Simulation summary

When a sheet of Zr3Cl4F2 (-1.5% uniaxial strain in its plane, at right angles to a shortest lattice vector) is calculated with HSE06@PBE, the CBM depth below vacuum is 2.5 eV.
We ran PET-OMat-S (machine-learned potential) on alpha-Zr in #194 and found that its mean atomic volume is 23 A^3/atom. In experiments on Zr (P63/mmc), the volume is 23.28 Å³/atom (diffraction).
We ran DFT-PBEsol on MgPb₂S₂Se in #164 (biaxially strained by +2% in the (0001) plane) and found that its strain-induced change in total energy is 4.902 meV/atom and its mean in-plane stress σ_∥ (positive = tensile) is 1.704 GPa.
We ran DFT-PBE on Fe₂LaP₂ in #139 (biaxially strained by -0.8% in the (001) plane) and found that its ε_zz (z normal to the (001) plane) is 1.122 %.
When ZnMn₄O₈ in #12 is calculated with CHGNet 0.3.0 (machine-learned potential) (remark: without LO-TO splitting), the highest-frequency Γ mode without LO–TO splitting is 505 cm⁻¹.
When B₂NP in #160 is calculated with PET-OMat-S (machine-learned potential), the bulk elastic modulus is 216 GPa.
When WTiCN in #8 is calculated with PET-MAD-S 1.6 (machine-learned potential), the formation energy from the elements is -0.8 eV atom⁻¹.
We ran vdW-DF-cx on ordered Ga₀.₅Al₀.₅Sb in #115 (remark: doubtful: it includes the strain energy of another functional's geometry) and found that its formation energy from the elements is -0.1 eV atom⁻¹.
We ran DFT-PBEsol on Cd3SnS4 in Cmmm and found that its average DOS within approximately ±0.2 eV of the Fermi level is 0.144 states/eV per atom.
When YN in P4/nmm is calculated with PET-MAD-S 1.6 (machine-learned potential), the formation energy from the elements is -1.5 eV atom⁻¹. When YN (fcc, Fm-3m) is measured, the formation enthalpy is -71.5 kcal/mol (298 K).
When Ga₂InMn₉ in #189 (biaxially strained by +2% in the (0001) plane) is calculated with PET-OMat-S (machine-learned potential), the mean atomic volume is 13 A^3/atom.
We ran PET-OMAD-S (machine-learned potential) on In5P3As2 in Cm and found that its mean atomic volume is 26 A^3/atom.
We ran PBE+U on Ag2V3BiO8 in P2/c and found that its mean atomic volume is 13 A^3/atom.
We ran DFT-PBEsol on NiSe₂ in #205 (biaxially strained by +1.5% in the (111) plane) and found that its a is 5.867 Å, its crystallographic density D_x is 7.130 g/cm³, its average nearest-neighbor distance ⟨d_NN⟩ is 2.419 Å, its shortest Se nearest-neighbour distance is 2.411 Å, its maximum distance from Se to its first-shell neighbors is 2.566 Å and its ε_zz (z normal to the (111) plane) is -1.337 %. Experimentally, unstrained NiSe2 (Pa-3) has a = 5.96 Å (powder). Experimentally, unstrained NiSe2 (penroseite, Pa-3) has a density of 6.7 g/cm³ (from X-ray cell).
When willemite-II Si₃N₄ is calculated with PET-OMat-S (machine-learned potential), the mean atomic volume is 10 A^3/atom. Measurements on Si3N4 (P63/m) find a volume of 10.39 Å³/atom (150 K, diffraction).
When Sn2HfZrO6 in P4/mmm is calculated with DFT-PBE, the formation energy from the elements is -2.4 eV atom⁻¹.
When CoIn₂RbF₁₀ in #51 is calculated with DFT-r2SCAN, the maximum local spin moment is 3.220 μB.
We ran DFT-PBEsol on TaWN2 in P4/mmm (remark: doubtful) and found that its mean magnitude of the group velocity on the Fermi surface is 6.910 10⁵ m/s.
When ordered Cs₀.₅Rb₀.₅Br in #123 is calculated with DFT-PBE (remark: doubtful), the direction-averaged hole mass m_h (harmonic mean) is 1.393 m0.
We ran r2SCAN+D4 on Al₈Te₃Se₃S₂ in #156 and found that its direction-averaged hole mass m_h (harmonic mean) is 0.334 m0.
We ran DFT-PBE on In2GaAl3As6 in Cm (+1% biaxial strain in the (010) plane) and found that its electron effective mass m* is 0.04 m0.
We ran DFT-PBEsol on trigonal Te in P3221 and found that its mean atomic volume is 32 A^3/atom. In experiments on it, the volume is 34.00 Å³/atom (diffraction).
We ran DFT-r2SCAN on BiPt in #194 (cell parameters taken from MnBi) (remark: without LO-TO splitting) and found that its highest-frequency Γ mode without LO–TO splitting is 103 cm⁻¹.
When GaAlPSb in Pmm2 is calculated with PET-OMAD-S (machine-learned potential), the minimum optical phonon frequency ω_min at the Γ point (imaginary modes negative) is 74.98 cm⁻¹.